Calculated properties

[PBEsol] rammelsbergite (NiAs₂) (space group Pnnm), (0 1 0) facet, slab thickness = 11.5 Å: density of states within about 0.2 eV of the Fermi level = 0.488 states/eV per atom
[HSEsol] rutile (TiO₂), (1 0 0) facet, slab thickness = 4.6 Å: ionization energy = 9.17 eV; vs lab value: TiO2 (P42/mnm): ionisation energy 8 eV ((110) face)
[PBEsol] monoclinic ordered Sc₀.₇₅Al₀.₂₅N (0 1 0) surface (space group C2/m), slab thickness = 7.7 Å: surface energy = 2.89 J/m2
[LDA] monoclinic Hf₆CN₅ (space group C2/m): density of states within about 0.4 eV of the Fermi level = 0.264 states/eV per atom
[HSE06@PBE] α-GeSe (space group Pnma), sheet, 3 layers: ionization energy = 4.81 eV; vs lab value: GeSe (orthorhombic (GeS-type, Pnma)): ionisation energy 5.47 eV (photoemission)
[PET-MAD-S 1.6 (machine-learned potential)] Ta3Nb3C2N4 (space group Cm), neutral Ta vacancy (next to 1 C and 5 N), 36-atom cell, from the pure elements: defect formation energy = 2.14 eV
[PBEsol] monoclinic FeTi₂S₄ (space group C2/m): volume = 14.7 Å³/atom
[r2SCAN] Sr2TiNbO6 (space group P4/mmm), As substituting for O (next to 2 Ti), 16.7% As: density of states within about 0.4 eV of the Fermi level = 0.050 states/eV per atom
[SevenNet-l3i5+D3(BJ) (machine-learned potential)] monoclinic MgGeO₃ (space group C2/m): energy of formation = -2.12 eV/atom; vs lab value: MgGeO3 (phase not stated): formation enthalpy -1208.3 kJ/mol (298 K)
[PBE] rhombohedral ZrSiC₂ (space group R3m), neutral Si vacancy, supercell of 28 atoms (remark: doubtful: the moment doesn't fit the electron count, so bands are partly filled on this k-mesh): net spin moment of the cell = 2.389 μB, largest spin moment on one atom = 0.146 μB
[r2SCAN] orthorhombic AlBAs₂ (space group I2₁2₁2₁): lattice constant a = 5.247 Å, lattice constant b = 5.360 Å, lattice constant c = 20.45 Å
[PBE] tetragonal TaFePtNi (space group P4mm): lattice constant a = 2.775 Å, lattice constant c = 7.349 Å
[LAK] trigonal ordered Si₀.₅Ge₀.₃₇₅Sn₀.₁₂₅ (space group P3m1), neutral Si vacancy (next to 1 Ge and 3 Si), supercell of 32 atoms: density of states within about 0.4 eV of the Fermi level = 0.151 states/eV per atom
[PBEsol] Ge₂PBr, neutral Br vacancy in a sheet, supercell of 32 atoms at an in-plane biaxial strain of +2% (remark: doubtful): work function = 5.05 eV
[PBE] orthorhombic TiVSi₄ (1 1 0) surface (space group F222), slab thickness = 4.1 Å: mean distance to the nearest neighbour = 2.497 Å, distance between the film's outermost nuclei = 2.348 Å, shortest distance between two atoms = 2.445 Å
[Tersoff (force field)] wurtzite GaAs (112̄0) surface, slab thickness = 10.1 Å: surface energy = 0.92 J/m2; vs lab value: GaAs (F-43m): surface energy 0.76 J/m² ((110) face, fracture surface energy)
[PBE] orthorhombic TiTa₂Si₆ (0 0 1) surface (space group C222), slab thickness = 6.6 Å: work function = 3.98 eV
[MACE-MPA-0 (machine-learned potential)] Fe8CN (space group Fm-3m): transverse speed of sound in a polycrystal = 3.632 km/s, elastic Debye temperature = 548.5 K
[AM05] MnP-type NiSi (0 0 1) surface, slab thickness = 8.4 Å: work function = 4.27 eV; vs lab value: NiSi (Pnma): work function 4.82 eV
[HSE06] NiAs-type ScTe (space group P6₃/mmc), vanadium replacing Sc, +1% (0001) epitaxial strain, dopant fraction 1/18: net spin moment of the cell = 2.447 μB, largest spin moment on one atom = 2.576 μB
[LDA] GeBi2S2Te2 (space group R3m): elastic constant C44 = 37.70 GPa, Poisson's ratio (Hill average) = 0.238
[HSE06] wurtzite CdO (space group P63mc), (10-10) surface, 15.7 Å film: electron affinity = 5.20 eV
[PET-MAD-S 1.6 (machine-learned potential)] monoclinic ordered Ge₀.₁₈₇₅Si₀.₈₁₂₅ (space group Cm), neutral H in an interstitial position, supercell size: 32 atoms, chemical potential limit: Ge-rich: defect formation energy = 1.30 eV
[PBEsol] monoclinic Li₂Ag₅ (1 0 0) surface (space group C2/m), slab thickness = 9.7 Å: calculated band gap = 0.00 eV